Simulation summary

Na3TlO2 in Pnma, #62 was studied in r2SCAN meta-GGA, where its non-SOC r2SCAN band gap equals 2.27 eV.
Sr2MgBi2 in Cmc21, #36 was studied in r2SCAN meta-GGA, where its non-SOC r2SCAN band gap equals 1.03 eV.
BaPtV2O8 in P-3, #147 was studied in r2SCAN meta-GGA, where its non-SOC r2SCAN band gap equals 2.39 eV.
Na3Ag2Br5 in I4/mmm, #139 was studied in r2SCAN meta-GGA, where its non-SOC r2SCAN band gap equals 1.98 eV.
SrTaO2N (strontium tantalum oxynitride) in Pmn21, #31 was studied in r2SCAN meta-GGA, where its non-SOC r2SCAN band gap equals 1.49 eV. Measurements on SrTaO2N (tetragonal perovskite, I4/mcm) find a band gap of 2.1 eV (powder, diffuse reflectance).
Within r2SCAN meta-GGA, Li2YCl5 in Cmcm, #63 is found to have a non-SOC r2SCAN band gap of 4.83 eV.
HgGaPaO5 in C2/c, #15 was studied in r2SCAN meta-GGA, where its non-SOC r2SCAN band gap equals 2.64 eV.
LiAc3B2O8 in P-3m1, #164 was studied in r2SCAN meta-GGA, where its non-SOC r2SCAN band gap equals 4.97 eV.
Within r2SCAN meta-GGA, Cs2AgGa3F12 in R-3m, #166 is found to have a non-SOC r2SCAN band gap of 3.35 eV.
Within r2SCAN meta-GGA, Ge3TeSe2 in P21/m, #11 is found to have a non-SOC r2SCAN band gap of 0.28 eV.
Within r2SCAN meta-GGA, SrZrO3 (strontium zirconium oxide) in Imma, #74 is found to have a non-SOC r2SCAN band gap of 4.15 eV.
Within r2SCAN meta-GGA, CH4BaN6O4 in P-1, #2 is found to have a non-SOC r2SCAN band gap of 3.39 eV.
Within r2SCAN meta-GGA, KVOBr4 in C2 is found to have a non-SOC r2SCAN band gap of 0.98 eV.
Within r2SCAN meta-GGA, C16H18N2O3S in P-1, #2 is found to have a non-SOC r2SCAN band gap of 2.65 eV.
Within r2SCAN meta-GGA, C12H8O2 in P21/c, #14 is found to have a non-SOC r2SCAN band gap of 0.99 eV.
Within r2SCAN meta-GGA, C16H8N6 in P21/c is found to have a non-SOC r2SCAN band gap of 1.68 eV.
Sr(BF4)(PF6) in P-62m, #189 was studied in r2SCAN meta-GGA, where its non-SOC r2SCAN band gap equals 8.64 eV.
Within r2SCAN meta-GGA, Tl2CdSiTe4 in I-42m, #121 is found to have a non-SOC r2SCAN band gap of 0.93 eV.
Within r2SCAN meta-GGA, La5As4N in I4, #79 is found to have a non-SOC r2SCAN band gap of 0.20 eV.
MgAuF5 in P-1, #2 was studied in r2SCAN meta-GGA, where its non-SOC r2SCAN band gap equals 2.76 eV.
RbK2Zn2F7 in I4/mmm was studied in r2SCAN meta-GGA, where its non-SOC r2SCAN band gap equals 4.96 eV.
Ca3Sn2S7 in Pbam, #55 was studied in r2SCAN meta-GGA, where its non-SOC r2SCAN band gap equals 0.98 eV.
Li2CeS3 in C2/m, #12 was studied in r2SCAN meta-GGA, where its non-SOC r2SCAN band gap equals 1.42 eV.
AlNSeBr3 in P21/c, #14 was studied in r2SCAN meta-GGA, where its non-SOC r2SCAN band gap equals 2.03 eV.